First-principles data

Crystal & Space group & Case & Theory & Remark & Result & measured \\
\hline
Cu3Ge & P-6m2 & (0001) biaxial strain, ε = +1.5% & LAK & - & N(E) within ~0.2 eV of EF 0.268 states/eV per atom; average vF 10.11 10⁵ m/s & - \\
Th2Sn3Bi3 & R-3m & -1.5% uniaxial strain along [0001] & r²SCAN & - & lattice parameter along the a axis 6.903 Å; c-axis lattice parameter 16.55 Å; density ρ 10.55 g/cc; average distance from each atom to its closest neighbor 3.403 Å; minimum first-shell coordination distance d_min of Bi 3.403 Å; longest Bi–neighbour distance in the first coordination sphere 3.451 Å & - \\
TiTaC2 & R-3m & - & PBEsol+SOC & - & N(E) within ~0.2 eV of EF 0.299 states/eV per atom; average vF 6.687 10⁵ m/s & - \\
stannite Cu2CdSnS4 & I-42m & (001) biaxial strain, ε = +1.2% & SevenNet-l3i5 (machine-learned potential) & - & volume 21.9 Å³ per atom & - \\
Pt2V2S7Te & P3m1 & - & PBE+D3(BJ) & - & formation energy per atom -0.43 eV/atom & - \\
KAuMnS2 & I-4m2 & - & PW91 & not the ground state; doubtful: it includes the strain energy of another functional's geometry & formation energy per atom -0.65 eV/atom & - \\
MoC2 & P6222 & - & GGA-PBEsol & - & volume 8.5 Å³ per atom & - \\
σ-Ta2Al & - & external pressure of 2.5 GPa & revTPSS & - & N(E) within ~0.4 eV of EF 0.619 states/eV per atom & - \\
Pb2CdSeTe2 & I4mm & - & PET-OMat-S (machine-learned potential) & - & formation energy per atom -0.40 eV/atom & - \\
PdSe2 & Pa-3 & uniaxial strain ε = -0.8% along [110] & GGA-PBEsol & - & volume 19.4 Å³ per atom & unstrained PdSe2 (Pbca): volume 21.20 Å³/atom (diffraction) \\
NiHgAsBr & P3m1 & - & GGA-PBE & - & formation energy per atom -0.16 eV/atom & - \\
Li8TiO6 & R-3 & - & WC & - & calculated band gap 3.42 eV & - \\
In4Se3S & P3m1 & -2.4% biaxial strain in the (0001) plane & PBE+D3(BJ) & - & strain energy 8.514 meV per atom; mean in-plane stress σ∥ (positive = tensile) -2.050 GPa & - \\
RuPtCu2Al8 & C222 & (001) biaxial strain, ε = -2.25% & GGA-PBEsol & - & N(E) within ~0.4 eV of EF 0.408 states/eV per atom; strain energy 11.09 meV per atom; mean in-plane stress σ∥ (positive = tensile) -5.591 GPa & - \\
cubic double perovskite Sr2NiWO6 & - & - & LDA & doubtful: the run may have ended in a false, metastable or unconverged electronic or spin state & largest atomic spin magnetic moment 0.000 μ_B & Sr2NiWO6 (I4/m): ordered moment 1.9 μB (for Ni, give or take 0.2, at 1.5 K, by neutron diffraction, on a powder) \\
BaSr2O3 & P-3m1 & P-3m1 ordered phase, 33% dissimilar pairs & r2SCANh & - & calculated band gap 3.95 eV & - \\
VPtTe4 & P2/m & at 2 GPa & GGA-PBE & - & N(E) within ~0.2 eV of EF 0.581 states/eV per atom; spin polarisation in the vicinity of the Fermi level 47.25 %; largest atomic spin magnetic moment 1.859 μ_B & - \\
Sr3Ti2SnO9 & P4/mmm & uniaxial strain ε = -2.4% along [100] & rigid-ion Morse (force field) & - & strain energy 4.947 meV per atom; axial stress under uniaxial loading (tensile positive) -5.410 GPa & - \\
PtAu & Pm-3m & - & GGA-PBEsol & - & volume 16.1 Å³ per atom & - \\
HfSTe & R3m & - & PBE+D3(BJ) & - & density ρ 7.385 g/cc; average distance from each atom to its closest neighbor 2.660 Å; lattice parameter along the a axis 3.661 Å; c-axis lattice parameter 19.65 Å; average distance from the Hf site to its 6 nearest neighbors 2.723 Å & - \\
cubic SrTiO3 & - & +2% (111) biaxial strain, out-of-plane dimension fixed & WC & - & calculated band gap 1.64 eV & unstrained SrTiO3 (perovskite, Pm-3m): band gap 3.3 eV \\
Sc2V2NiCu & P4/mmm & - & GGA-PBEsol & - & volume 15.0 Å³ per atom & - \\
MgCd2ZnSe4 & Amm2 & - & LDA & - & calculated minimum direct energy gap 0.814 eV & - \\
Cs2CdSe2O6 & R-3m & (10-10) biaxial strain, ε = +1.5% & GGA-PBEsol & - & calculated band gap 3.97 eV & - \\
Sn4S2SeTe & C2/m & - & PET-OMat-S (machine-learned potential) & - & volume 27.5 Å³ per atom & - \\
ordered Hf0.75Zr0.25S2 & I-42m & - & SevenNet-l3i5 (machine-learned potential) & - & volume 20.8 Å³ per atom & - \\
ScAsO4 & I-4 & - & r²SCAN & - & calculated band gap 5.44 eV & - \\
HfMoN2 & P-3m1 & - & RPBE & - & elastic tensor component C33 641.1 GPa; elastic tensor component C44 198.1 GPa; Poisson's ratio (Hill) 0.228; polycrystalline longitudinal sound velocity 6.723 km s⁻¹; transverse elastic wave velocity in the polycrystal 3.990 km s⁻¹; ΘD (elastic) 587.5 K & - \\
MnFe2 & C2/m & (001) biaxial strain, ε = -0.75% & GGA-PBEsol & doubtful & strain energy 2.052 meV per atom & - \\
ordered Ti0.5Zr0.5C & P4/mmm & - & GGA-PBE & - & volume 11.7 Å³ per atom & - \\
TeMoO6 & P4/mmm & - & WC & - & calculated band gap 0.00 eV & - \\
RbGaCuAs2 & P-4m2 & external pressure of 8 GPa & LDA & - & volume 21.8 Å³ per atom & - \\